orthorhombic LuFeO3 (Pnma): theory against experiment

### Band gap
| source | value | notes |
|---|---|---|
| r²SCAN0, on the r²SCAN+U structure | 5.20 eV | calculated |
| HSE06 | 3.68 eV | calculated |
| PBE0 | 4.46 eV | calculated |
| PBE0, on the r²SCAN+U structure | 4.46 eV | calculated |
| mTASK, on the r²SCAN+U structure | 3.02 eV | calculated |
| BLYP | 0.54 eV | calculated |
| HSEsol | 3.58 eV | calculated |
| HSE06, on the r²SCAN+U structure | 3.68 eV | calculated |
| PBEsol | 0.00 eV | calculated |
| PBEsol with ACBN0's U's, on the r²SCAN+U structure | 2.05 eV | calculated |
| PBE | 0.58 eV | calculated |
| r2SCAN | 1.67 eV | calculated |
| LDA | 0.00 eV | calculated |
| vdW-DF-cx | 0.49 eV | calculated |
| lab | 2.06 eV | optical gap, orthorhombic perovskite, powder, UV-visible absorbance |

### Net moment
| source | value | notes |
|---|---|---|
| r²SCAN+U | 0 μB/atom | calculated |
| optPBE-vdW | 0.668 μB/atom | calculated |
| HSE06 | 1 μB/atom | calculated |
| PBEsol | 0.534 μB/atom | calculated |
| LDA | 0.2 μB/atom | calculated |
| r2SCAN | 0 μB/atom | calculated |
| HSE12s | 1 μB/atom | calculated |
| r²SCANh | 0 μB/atom | calculated |
| r²SCAN+rVV10 | 1 μB/atom | calculated |
| lab | 0.0108 μB | saturation moment per atom, orthoferrite, in a saturating field, weak ferromagnetic moment of canted antiferromagnet |

### Highest zone-center phonon (calculated without LO-TO splitting)
| source | value | notes |
|---|---|---|
| r²SCAN+U | 650 cm⁻¹ | calculated |
| lab | 654 cm⁻¹ | Raman scattering |

### Néel temperature
| source | value | notes |
|---|---|---|
| r2SCAN | 595 K | calculated |
| lab | 623 K | orthorhombic, Fe sublattice ordering, hydrothermal sample |
| lab | 620 K | - |

### Density
| source | value | notes |
|---|---|---|
| HSE06 | 8.39 g/cm³ | calculated |
| r2SCAN | 8.51 g/cm³ | calculated |
| r²SCANh | 8.53 g/cm³ | calculated |
| r²SCAN+U | 8.44 g/cm³ | calculated |
| lab | 8.46 g/cm³ | single crystal, X-ray density, X-ray diffraction |

### Volume
| source | value | notes |
|---|---|---|
| r2SCAN | 10.92 Å³/atom | calculated |
| PBE+U | 11.3 Å³/atom | calculated |
| revPBE+D3 | 10.99 Å³/atom | calculated |
| PBEsol | 10.66 Å³/atom | calculated |
| optB86b-vdW | 10.88 Å³/atom | calculated |
| LDA | 9.51 Å³/atom | calculated |
| AM05 | 10.75 Å³/atom | calculated |
| LAK | 11.21 Å³/atom | calculated |
| PBE0 | 10.95 Å³/atom | calculated |
| BLYP | 11.52 Å³/atom | calculated |
| PBE | 11.14 Å³/atom | calculated |
| rVV10 | 11.27 Å³/atom | calculated |
| rev-vdW-DF2 | 10.91 Å³/atom | calculated |
| HSE06 | 11.04 Å³/atom | calculated |
| lab | 10.94 Å³/atom | diffraction |